Task: estimate the DFT-PBEsol result for ordered KO3Br0.5Cl0.5 (R3m).
Answer: CBM effective mass 0.98 m₀

Q: What does PET-MAD-S 1.6 (machine-learned potential) give for Na1 P1 Sr1 (P-62m) ((0001) in-plane biaxial strain of -1%)?
A: The volume is 24.9 Å3/atom.

Task: estimate the PBE+D3(BJ) result for gray selenium (Se) (uniaxial [1-100] strain of -1.5%).
Answer: energy relative to the unstrained structure 0.446 meV/atom and uniaxial stress σ (positive in tension) -0.355 GPa

Q: What does PET-MAD-S 1.6 (machine-learned potential) give for Al3 As2 Sb1 (I-4m2) (remark: without LO-TO splitting)?
A: The highest Γ-point phonon frequency is 368 cm⁻¹.

Q: What does DFT-PBEsol give for ordered Ba0.5Ca0.5ZrO3 (Imm2)?
A: The CBM effective mass is 0.93 m₀.

Task: estimate the DFT-PBE result for MnTiO3 (R3c) (+3% biaxial strain in the (0001) plane, other dimensions held).
Answer: magnetic moment 0.00 Bohr magnetons per atom

Q: What does rSCAN give for ZrMo3Fe3Sn6 (Cmm2) (remark: doubtful: it includes the strain energy of another functional's geometry)?
A: The ΔE_f is -0.04 eV/atom.

Task: estimate the SevenNet-l3i5 (machine-learned potential) result for Co1 Ge2 Pd2 Ru1 (P-6m2).
Answer: polycrystalline shear modulus in the Voigt-Reuss-Hill approximation 23.33 GPa, VRH-averaged elastic modulus E 67.50 GPa, elastic stiffness c11 255.8 GPa, elastic stiffness c12 235.4 GPa, elastic stiffness c13 147.6 GPa and elastic stiffness c33 324.9 GPa

Task: estimate the DFT-PBE result for Hg1 Mg5 S3 Te3 (P3m1).
Answer: ΔE_f -0.90 eV/atom

Q: What does rev-vdW-DF2 give for SiO2 (I4/mcm)?
A: The hole effective mass (harmonic mean over directions) is 2.659 m₀.

Task: estimate the PET-OMAD-S (machine-learned potential) result for Ti5Mo2C3N4 (Imm2) (+3% biaxial strain in the (100) plane, other dimensions held).
Answer: energy relative to the unstrained structure 32.98 meV/atom and avg. in-plane stress (+ = tension) 17.11 GPa

Task: estimate the revPBE result for B2 AuLi (in the AuZn lattice).
Answer: electronic DOS in a window of about ±0.2 eV centered on the Fermi energy 0.236 states/eV per atom and average electron speed at the Fermi level 11.18 10⁵ m/s

Q: What does PBE+D3(BJ) give for Se1 Zn1 (Fm-3m)?
A: The compression modulus is 80 GPa.
When Se1 Zn1 (F-43m) is measured, the bulk modulus is 61.8 GPa.

Q: What does DFT-PBE give for MnGaS2I (P2/m) (on the lattice of MnGaSe2I)?
A: The magnetic moment is 0.00 Bohr magnetons per atom.

Q: What does DFT (LDA) give for ordered W0.25Mo0.75Se2 (P-6m2)?
A: The volume is 19.6 Å3/atom.

Task: estimate the DFT-PBEsol result for HfTa2TiSi4 (Pmmm) (at 10 GPa).
Answer: largest Ta–ligand distance in the first coordination shell 2.952 Å and relative volume variation -5.419 %

Q: What does rSCAN give for half-Heusler TiNiGe (remark: without LO-TO splitting)?
A: The highest Γ-point phonon frequency is 288 cm⁻¹.

Q: What does DFT-PBEsol give for Sr2ZnN2 (I4/mmm)?
A: The unit-cell parameter a is 3.826 Å, the c-axis length is 12.71 Å, the ρ is 4.793 g/cm^3 and the average nearest-neighbour interatomic distance is 2.102 Å.
Measurements on Sr2ZnN2 (I4/mmm) find a = 3.857, c = 12.935 Å (diffraction).

Q: What does GFN1-xTB (tight binding) give for Mo1 S4 Ti1 (P-6m2) (uniaxial [1-100] strain of -0.75%) (remark: doubtful: it relaxed to a cell whose proportions differ from the given one's by over 8%)?
A: The volume is 17.5 Å3/atom.

Q: What does DFT-PBEsol give for Al5 Ga1 N5 P1 (P3m1)?
A: The electronic DOS in a window of about ±0.4 eV centered on the Fermi energy is 0.082 states/eV per atom.

Task: estimate the PET-OMat-S (machine-learned potential) result for Ca3 N1 Sb1 (Pm-3m) (uniaxial [110] strain of -2%) (remark: without LO-TO splitting).
Answer: highest Γ-point phonon frequency 327 cm⁻¹

Task: estimate the MACE-MPA-0 (machine-learned potential) result for Mo1 N2 Zr1 (P4/mmm).
Answer: polycrystalline shear modulus in the Voigt-Reuss-Hill approximation 91.30 GPa, VRH-averaged elastic modulus E 247.3 GPa, elastic stiffness c11 395.8 GPa, elastic stiffness c12 289.8 GPa, elastic stiffness c13 155.2 GPa and elastic stiffness c33 553.1 GPa

Task: estimate the DFT (LDA) result for O2 Ti1 (P4_2/nmc) (at p = 7.5 GPa).
Answer: theoretical smallest valence-to-conduction band gap at the same k-point 2.372 eV
Experimentally, O2 Ti1 (anatase, I41/amd) at ambient pressure has a smallest direct gap of 3.98 eV (experiment quoted from earlier work).

Task: estimate the DFT-r2SCAN result for C5 Ge1 Si4 Sn2 (Pm) ([100] axis strained by +2.4%, remaining dimensions unchanged).
Answer: electronic DOS in a window of about ±0.4 eV centered on the Fermi energy 0.090 states/eV per atom, energy relative to the unstrained structure 5.933 meV/atom and uniaxial stress σ (positive in tension) 6.042 GPa

Task: estimate the PBE+D3(BJ) result for ordered W0.5Mo0.5Se2 (Pmma).
Answer: unit-cell parameter a 12.76 Å, lattice constant b 3.279 Å, c-axis length 5.680 Å, ρ 8.325 g/cm^3, average nearest-neighbour interatomic distance 2.529 Å and smallest first-neighbour distance of molybdenum 2.528 Å

Q: What does PET-OMat-S (machine-learned potential) give for Cr2 Sb1 Te1 (P-6m2)?
A: The volume is 21.8 Å3/atom.

Q: What does DFT-PBEsol give for Cr1 N3 Nb1 Ti1 (P3m1) ((11-20) in-plane biaxial strain of -2%)?
A: The volume is 9.2 Å3/atom.

Q: What does DFT (LDA) give for Ca1 Hg1 O1 S1 (P6_3mc) ((0001) in-plane biaxial strain of +0.8%)?
A: The energy relative to the unstrained structure is 0.857 meV/atom and the avg. in-plane stress (+ = tension) is 0.909 GPa.

Task: estimate the DFT-HSE06 result for Ag1 Cl6 Rb2 Sc1 (P4/mmm) (uniaxial [110] strain of +3%).
Answer: theoretical smallest valence-to-conduction band gap at the same k-point 3.748 eV

Task: estimate the PBE+D3(BJ) result for Al2 Ga3 In1 N6 (P3m1).
Answer: theoretical smallest valence-to-conduction band gap at the same k-point 1.068 eV

Task: estimate the SevenNet-0 (machine-learned potential) result for PtAuSn8 (C222).
Answer: compression modulus 54 GPa

Task: estimate the optB88-vdW result for ScAlO3 (R32) (+2.4% uniaxial strain along [0001], other dimensions held).
Answer: theoretical bandgap 4.34 eV